DFT results

crystal	symmetry	theory	cell volume per atom [Å3/atom]	expt.
Ba1 Te6	P4/mmm, No. 123	r2SCAN+rVV10	37	-
Ca1 Na1 P1	P6̄2m, No. 189	r2SCAN+rVV10	22	-
Sn2TeCl2	P-3m1	r2SCAN+rVV10	30	-
TlNiO3	P21/c	r2SCAN+U	11	volume 10.66 Å³/atom (diffraction)
Sr1 Zn2	Imma, No. 74	DFT-r2SCAN	23	volume 24.28 Å³/atom (diffraction)
ordered K₀.₅Li₀.₅NbO₃	P4mm, No. 99	r2SCAN+rVV10	13	-
Se4 Sn1 Sr2	Ama2, No. 40	r2SCAN+rVV10	31	-
H2 Hg1 Sc2	I4/mmm, No. 139	DFT-PBEsol	13	-
Ag1 H1 Pt2	P3m1, No. 156	DFT-r2SCAN	13	-
Ba1 Ge3	P6₃/mmc, No. 194	DFT-r2SCAN	26	-
Rb2SrHgSb2	Pmc21	r2SCAN+rVV10	35	-
N1 P1 Th1 Zn1	R3̄m, No. 166	DFT-PBEsol	18	-